Calculated properties

In the lab, AgP2 (P21/c) shows a thermal conductivity of 1.2 W/(m K) (polycrystal, 295 K, less the electrons' part, lattice part of the measured thermal conductivity). We ran r²SCAN on AgP2 (silver diphosphide) (P2_1/c, no. 14) (temp. 300 K) and found that its lattice component of thermal conductivity (κl) is 1.2 W/mK, its lattice thermal conductivity without isotope scattering is 1.2 W/mK, its lattice thermal conductivity at a grain size of 100 nm is 0.97 W/mK, its phonon thermal diffusivity is 0.63 mm²/s, its volumetric specific heat at constant volume is 1.92 MJ/(m³ K) and its heat-capacity-weighted anharmonic linewidth (% of frequency) is 3.2. We ran r²SCAN on Au2F8Pd (P2_1/c, no. 14) (temp. 600 K) and found that its lattice thermal conductivity along the a axis is 0.53 W/mK, its lattice thermal conductivity along the b axis is 1.3 W/mK and its c-axis phonon thermal conductivity kph is 1.1 W/mK. We ran r²SCAN on BiRh3O6 (Cmmm) (at 300 K) (remark: metallic, and in good metals electrons carry most of the heat; the lattice part leaves out scattering by electrons, so may be too high) and found that its lattice thermal conductivity along the a axis is 19 W/mK, its lattice thermal conductivity along the b axis is 18 W/mK and its c-axis phonon thermal conductivity kph is 20 W/mK. We ran r2SCAN+rVV10 on CdSe3Zn2 (Cc, no. 9) (temp. 300 K) and found that its lattice component of thermal conductivity (κl) is 5.9 W/mK, its lattice thermal conductivity without isotope scattering is 6.0 W/mK, its lattice thermal conductivity at a grain size of 100 nm is 2.8 W/mK, its phonon thermal diffusivity is 3.6 mm²/s, its volumetric specific heat at constant volume is 1.63 MJ/(m³ K) and its heat-capacity-weighted anharmonic linewidth (% of frequency) is 1.7. When Ba4O3 (P-43m, no. 215) (temp. 300 K) is calculated with r2SCAN+rVV10, the lattice component of thermal conductivity (κl) is 6.1 W/mK, the lattice thermal conductivity without isotope scattering is 6.1 W/mK, the lattice thermal conductivity at a grain size of 100 nm is 3.9 W/mK, the phonon thermal diffusivity is 4.9 mm²/s, the volumetric specific heat at constant volume is 1.24 MJ/(m³ K) and the heat-capacity-weighted anharmonic linewidth (% of frequency) is 1.8. When O5TeZn2 (C2/c, no. 15) (temp. 600 K) is calculated with r²SCAN, the lattice component of thermal conductivity (κl) is 2.0 W/mK, the lattice thermal conductivity without isotope scattering is 2.0 W/mK, the lattice thermal conductivity at a grain size of 100 nm is 1.8 W/mK, the phonon thermal diffusivity is 0.57 mm²/s, the volumetric specific heat at constant volume is 3.43 MJ/(m³ K) and the heat-capacity-weighted anharmonic linewidth (% of frequency) is 6.7. When CuWO3F2 (P21/m) (at 300 K) is calculated with r²SCAN, the lattice component of thermal conductivity (κl) is 3.7 W/mK, the lattice thermal conductivity without isotope scattering is 3.7 W/mK, the lattice thermal conductivity at a grain size of 100 nm is 3.1 W/mK, the phonon thermal diffusivity is 1.5 mm²/s, the volumetric specific heat at constant volume is 2.53 MJ/(m³ K) and the heat-capacity-weighted anharmonic linewidth (% of frequency) is 3.3. We ran r²SCAN on LaMnSbO (P4/nmm) (at 600 K) and found that its lattice component of thermal conductivity (κl) is 3.0 W/mK, its lattice thermal conductivity without isotope scattering is 3.0 W/mK, its lattice thermal conductivity at a grain size of 100 nm is 2.2 W/mK, its phonon thermal diffusivity is 1.6 mm²/s, its volumetric specific heat at constant volume is 1.87 MJ/(m³ K) and its heat-capacity-weighted anharmonic linewidth (% of frequency) is 3.3. We ran r²SCAN on MgSnTeO6 (P-31c) (at 600 K) and found that its lattice component of thermal conductivity (κl) is 4.3 W/mK, its lattice thermal conductivity without isotope scattering is 4.3 W/mK, its lattice thermal conductivity at a grain size of 100 nm is 3.5 W/mK, its phonon thermal diffusivity is 1.3 mm²/s, its volumetric specific heat at constant volume is 3.23 MJ/(m³ K) and its heat-capacity-weighted anharmonic linewidth (% of frequency) is 3.0. We ran r²SCAN on Cr5Se8Zn (F-43m, no. 216) (temp. 300 K) (remark: metallic, and in good metals electrons carry most of the heat; the lattice part leaves out scattering by electrons, so may be too high) and found that its lattice component of thermal conductivity (κl) is 5.3 W/mK, its lattice thermal conductivity without isotope scattering is 5.4 W/mK, its lattice thermal conductivity at a grain size of 100 nm is 3.0 W/mK, its phonon thermal diffusivity is 2.9 mm²/s, its volumetric specific heat at constant volume is 1.84 MJ/(m³ K) and its heat-capacity-weighted anharmonic linewidth (% of frequency) is 0.99. We ran r²SCAN on LiNbO3-type zinc metatitanate (R3c, no. 161) (temp. 300 K) and found that its lattice component of thermal conductivity (κl) is 5.3 W/mK, its lattice thermal conductivity without isotope scattering is 5.4 W/mK, its lattice thermal conductivity at a grain size of 100 nm is 3.7 W/mK, its phonon thermal diffusivity is 1.7 mm²/s, its volumetric specific heat at constant volume is 3.12 MJ/(m³ K) and its heat-capacity-weighted anharmonic linewidth (% of frequency) is 3.3. When spinel cadmium thiochromite (Fd-3m, no. 227) (temp. 600 K) is calculated with r²SCAN, the lattice component of thermal conductivity (κl) is 6.2 W/mK, the lattice thermal conductivity without isotope scattering is 6.3 W/mK, the lattice thermal conductivity at a grain size of 100 nm is 3.8 W/mK, the phonon thermal diffusivity is 3.0 mm²/s, the volumetric specific heat at constant volume is 2.07 MJ/(m³ K) and the heat-capacity-weighted anharmonic linewidth (% of frequency) is 1.4.